DFT results

1. Bi6MoO12 (#148): r2SCAN rigidity modulus 28 GPa, modulus of elasticity 73 GPa
2. Ac2CdAs2P2 (#4): r2SCAN rigidity modulus 35 GPa, modulus of elasticity 88 GPa
3. La32RuTe23 (I-4): r²SCAN+rVV10 rigidity modulus 31 GPa, modulus of elasticity 79 GPa
4. ZrTiSi (#129): r2SCAN rigidity modulus 77 GPa, modulus of elasticity 194 GPa
5. SrPdBN (#129): r2SCAN rigidity modulus 57 GPa, modulus of elasticity 146 GPa
6. Ba4P2S (#62): r²SCAN+rVV10 rigidity modulus 15 GPa, modulus of elasticity 40 GPa
7. Lu2Os2O7 (Fd-3m): r2SCAN rigidity modulus 95 GPa, modulus of elasticity 249 GPa
8. Pt2Ge (P-3): r2SCAN rigidity modulus 46 GPa, modulus of elasticity 127 GPa
9. Sc3S4 (I4/mmm): r2SCAN rigidity modulus 60 GPa, modulus of elasticity 148 GPa
10. NaLiMg2Zn2Al2Te8 (#81): r2SCAN rigidity modulus 14 GPa, modulus of elasticity 38 GPa
11. quartz (silicon(IV) oxide) (#154): PBEsol rigidity modulus 40 GPa, modulus of elasticity 85 GPa; vs observed: shear modulus 45 GPa (quartz), Young's modulus 95.6 GPa (single crystal, Hill average of measured single-crystal constants)
12. GeSeS (#142): r²SCAN+rVV10 rigidity modulus 11 GPa, modulus of elasticity 28 GPa
13. SrCa4O5 (#87): r2SCAN rigidity modulus 75 GPa, modulus of elasticity 185 GPa
14. Ni2ZnSi (#123): r2SCAN rigidity modulus 70 GPa, modulus of elasticity 185 GPa
15. Ba2As7Br (P21/m): r2SCAN rigidity modulus 9 GPa, modulus of elasticity 25 GPa
16. CaYZnSbO6 (#7): r²SCAN+rVV10 rigidity modulus 67 GPa, modulus of elasticity 177 GPa
17. SrTh2SiBiSb (#156): r²SCAN+rVV10 rigidity modulus 34 GPa, modulus of elasticity 87 GPa
18. Ag2HfS3 (#157): r²SCAN+rVV10 rigidity modulus 19 GPa, modulus of elasticity 53 GPa
19. BiRuS (#14): r2SCAN rigidity modulus 80 GPa, modulus of elasticity 199 GPa
20. Sc2HfCo4Ge2Si2 (#71): r2SCAN rigidity modulus 91 GPa, modulus of elasticity 224 GPa
21. Na2MgSnSe4 (#125): r²SCAN+rVV10 rigidity modulus 9 GPa, modulus of elasticity 26 GPa
22. Sc2MnAl3 (#166): r2SCAN rigidity modulus 76 GPa, modulus of elasticity 177 GPa
23. Sc2GeSe (#63): r2SCAN rigidity modulus 55 GPa, modulus of elasticity 138 GPa
24. Li2Cu2Mg2PH4Br9 (#1): r2SCAN rigidity modulus 6 GPa, modulus of elasticity 15 GPa
25. Ni6Mo2Sb2O17 (R32): r²SCAN+U+rVV10 rigidity modulus 49 GPa, modulus of elasticity 125 GPa
26. Li4CaAl2 (I4/mmm): r2SCAN rigidity modulus 21 GPa, modulus of elasticity 51 GPa
27. FeNi4Cd (F-43m): r2SCAN rigidity modulus 67 GPa, modulus of elasticity 179 GPa
28. Mg3HfTi5O3N6 (I4mm): r2SCAN rigidity modulus 172 GPa, modulus of elasticity 414 GPa
29. Hf8C2O (#12): r2SCAN rigidity modulus 86 GPa, modulus of elasticity 217 GPa
30. Mn2FeGa2Al (#129): r2SCAN rigidity modulus 62 GPa, modulus of elasticity 157 GPa
31. FeTi2TaO8 (#51): r²SCAN+U rigidity modulus 59 GPa, modulus of elasticity 158 GPa
32. V2W4O17 (P2/m): r2SCAN rigidity modulus 39 GPa, modulus of elasticity 96 GPa